r2SCAN+D3(BJ) gives InGa₇Se₇S (P3m1) a length of lattice vector a of 3.761 Å, a unit cell dimension c of 32.28 Å, a crystallographic density Dx of 4.987 g/cc, an average nearest-neighbour interatomic distance of 2.457 Å, a shortest S–neighbor distance in the first coordination shell of 2.385 Å and a distance from sulfur to the furthest atom in its first coordination sphere of 2.385 Å. PBEsol predicts that LaScO₃ (P3m1) has a length of lattice vector a of 3.679 Å, a unit cell dimension c of 5.780 Å, a crystallographic density Dx of 5.681 g/cc and an average nearest-neighbour interatomic distance of 2.180 Å. In experiments on LaScO3 (perovskite, Pnma), the density is 5.786 g/cm³ (from unit-cell volume). PBEsol gives TiPO4 (Cmcm) a length of lattice vector a of 5.482 Å, a b of 8.033 Å, a unit cell dimension c of 5.821 Å, a crystallographic density Dx of 3.701 g/cc, an average nearest-neighbour interatomic distance of 1.620 Å and a shortest O–neighbor distance in the first coordination shell of 1.534 Å. Experiment gives it a = 5.298, b = 7.911, c = 6.347 Å (diffraction, on the paper's own axes). LDA gives ScBiFe₂O₆ (R3) (moments aligned ferromagnetically) a length of lattice vector a of 5.222 Å, a unit cell dimension c of 13.40 Å, a crystallographic density Dx of 7.265 g/cc and an average nearest-neighbour interatomic distance of 1.963 Å. PBE predicts that Mg2CdZnO4 (P4/mmm) (-2% uniaxial strain along [110]) has a length of lattice vector a of 4.418 Å, a unit cell dimension c of 4.491 Å, a crystallographic density Dx of 5.503 g/cc, an average nearest-neighbour interatomic distance of 2.209 Å, a shortest Zn–neighbor distance in the first coordination shell of 2.209 Å and a distance from zinc to the furthest atom in its first coordination sphere of 2.245 Å. PBEsol predicts that Ge3N4 (P31c) (+1.5% biaxial strain in the (11-20) plane) has a length of lattice vector a of 8.301 Å, a unit cell dimension c of 6.040 Å, a crystallographic density Dx of 5.115 g/cc, an average nearest-neighbour interatomic distance of 1.845 Å, a shortest N–neighbor distance in the first coordination shell of 1.840 Å and a distance from nitrogen to the furthest atom in its first coordination sphere of 1.867 Å. In experiments on unstrained Ge3N4 (α, P31c), a = 8.196, c = 5.93 Å and the density is 5.25 g/cm³. PBEsol predicts that FeCo₂ (P6̄m2) (+1.2% (0001) biaxial strain) has a length of lattice vector a of 2.472 Å, a unit cell dimension c of 12.03 Å, a crystallographic density Dx of 9.062 g/cc, an average nearest-neighbour interatomic distance of 2.449 Å, a shortest Co–neighbor distance in the first coordination shell of 2.434 Å and a distance from cobalt to the furthest atom in its first coordination sphere of 2.487 Å. PBEsol predicts that SnSi₂O₆ (C2) (uniaxial strain ε = -2% along [001]) has a length of lattice vector a of 9.306 Å, a b of 4.866 Å, a unit cell dimension c of 5.573 Å, a crystallographic density Dx of 3.565 g/cc, an average nearest-neighbour interatomic distance of 1.661 Å and a shortest Si–neighbor distance in the first coordination shell of 1.621 Å. PBEsol gives Na₂HgGeO₄ (Pmm2) (at 4.5 GPa) a length of lattice vector a of 2.936 Å, a b of 4.252 Å, a unit cell dimension c of 7.353 Å, a crystallographic density Dx of 6.932 g/cc, an average nearest-neighbour interatomic distance of 2.075 Å and a shortest Na–neighbor distance in the first coordination shell of 2.139 Å. r²SCAN gives Sr₃Hf₂ZrO₉ (P4/mmm) a length of lattice vector a of 4.120 Å, a unit cell dimension c of 12.36 Å, a crystallographic density Dx of 6.765 g/cc, an average nearest-neighbour interatomic distance of 2.226 Å, a shortest Hf–neighbor distance in the first coordination shell of 2.049 Å and a distance from hafnium to the furthest atom in its first coordination sphere of 2.060 Å. PBE+U predicts that Li₃TmV₄O₁₂ (P1) has a length of lattice vector a of 6.362 Å, a b of 6.362 Å and a unit cell dimension c of 6.390 Å. PBEsol gives KEuHfNbO6 (F-43m) a length of lattice vector a of 8.086 Å, a crystallographic density Dx of 7.016 g/cc and an average nearest-neighbour interatomic distance of 2.165 Å. rev-vdW-DF2 predicts that Pb₈C₇Ge (P3m1) (at 2 GPa) has a length of lattice vector a of 3.752 Å, a unit cell dimension c of 25.94 Å, a crystallographic density Dx of 9.525 g/cc, an average nearest-neighbour interatomic distance of 2.323 Å, a shortest Ge–neighbor distance in the first coordination shell of 2.761 Å and a distance from germanium to the furthest atom in its first coordination sphere of 2.844 Å. LDA gives GeSi3C3Sn (Pm) (-1.6% biaxial strain in the (010) plane) a length of lattice vector a of 5.541 Å, a b of 3.342 Å, a unit cell dimension c of 5.762 Å, a crystallographic density Dx of 4.850 g/cc, an average nearest-neighbour interatomic distance of 1.952 Å and a shortest Ge–neighbor distance in the first coordination shell of 2.251 Å. PBEsol gives CoPdNi₂Ge₄ (Pm) (-2.4% (001) biaxial strain) a length of lattice vector a of 5.287 Å, a b of 3.329 Å, a unit cell dimension c of 6.091 Å, a crystallographic density Dx of 8.879 g/cc, an average nearest-neighbour interatomic distance of 2.336 Å and a shortest Ge–neighbor distance in the first coordination shell of 2.267 Å. PBEsol gives Ni₃In₂PBr (R3m) a length of lattice vector a of 5.361 Å, a unit cell dimension c of 13.78 Å, a crystallographic density Dx of 7.501 g/cc, an average nearest-neighbour interatomic distance of 2.328 Å, a shortest Br–neighbor distance in the first coordination shell of 2.353 Å and a distance from bromine to the furthest atom in its first coordination sphere of 2.353 Å.